InBi4Se7 (P-3m1, no. 164); r²SCAN+D3(BJ) (remark: doubtful: the average over energy may be far from the value at the Fermi level itself, and can even change the other way); density of states within about 0.4 eV of the Fermi energy: 0.237 states/eV per atom
Ta3Mo5 (Imm2), -1% biaxial strain in the (100) plane; PBEsol; volume per atom: 16 Å^3/atom
BAl3P2As2 (Cmm2, no. 35); r2SCAN; electron band mass: 0.23 m₀
Ru3Pt2Ag (Cm), -1% biaxial strain in the (001) plane; r2SCAN; a: 14.21 Å; lattice parameter b: 2.697 Å; lattice parameter c: 4.813 Å; theoretical density: 15.25 g/cm^3; mean NN distance: 2.629 Å; smallest first-neighbour distance of platinum: 2.614 Å
Sr2ZnPSb (Cmc21, no. 36), P = 4 GPa; HSE12; theoretical Eg (direct): 1.081 eV; median optical transition energy E_med: 4.132 eV
CaPbP2O8 (C2/c); MACE-MPA-0+D3(BJ) (machine-learned potential); volume per atom: 13 Å^3/atom
Li2TeF6 (P312); HSE06; theoretical density: 3.852 g/cm^3; mean NN distance: 2.064 Å
Mo2Ag3Co3 (Amm2, no. 38), uniaxial strain ∥ [010]: +3%; WC; net magnetic moment μ: 0.0 μB/atom
VNbFe4 (F-43m, no. 216); PBEsol (remark: doubtful); incompressibility: 210 GPa
Te (tellurium) (Pm-3m, no. 221); PET-MAD-S 1.6 (machine-learned potential); volume per atom: 32 Å^3/atom; vs experimental value: Te (P3121): volume = 33.94 Å³/atom (diffraction)
cubic scandium(III) fluoride; PBEsol; a: 4.026 Å; theoretical density: 2.593 g/cm^3; mean NN distance: 2.013 Å; vs experimental value: a = 4.013 Å (300 K, diffraction), density = 2.5 g/cm³
Mn2PdNiSb2 (R3m), +2% biaxial strain in the (0001) plane, other dimensions held; PBEsol; density of states within about 0.2 eV of the Fermi energy: 0.297 states/eV per atom; spin polarization ratio near the Fermi energy: 65.53 %; maximum atom-resolved spin moment: 3.811 μB; energy difference ΔE with respect to the unstrained lattice: 10.99 meV atom⁻¹; mean in-plane stress σ∥ (positive = tensile): 4.759 GPa
VMoB2 (Amm2, no. 38); r2SCAN; formation energy: -0.7 eV/atom
Sr6AsP2At3 (C2/m), C2/m order with 33% unlike pairs; optPBE-vdW (remark: doubtful: it includes the strain energy of another functional's geometry); energy difference ΔE with respect to the C2/m arrangement having 67% dissimilar-atom pairs: 0.387 meV atom⁻¹
CaZr2Pt3 (P4/mmm); PET-OMat-S (machine-learned potential); elastic stiffness coefficient c44: 24.31 GPa; Poisson's ratio νH in the Hill approximation: 0.361; polycrystalline longitudinal elastic wave velocity vl: 3.719 km/s; polycrystalline transverse sound velocity: 1.736 km/s; ΘD (elastic): 213.0 K
C16H30Si2 (P-1, no. 2), P = 1 GPa; r²SCAN+D3(BJ) (remark: doubtful: two programs disagree under rVV10); lattice parameter b: 8.522 Å; ΔV/V0: -8.500 %; vs experimental value: C16H30Si2 (P-1): a = 6.363, b = 8.963, c = 9.157 Å (single crystal, 178 K, single-crystal X-ray diffraction, on the paper's own axes)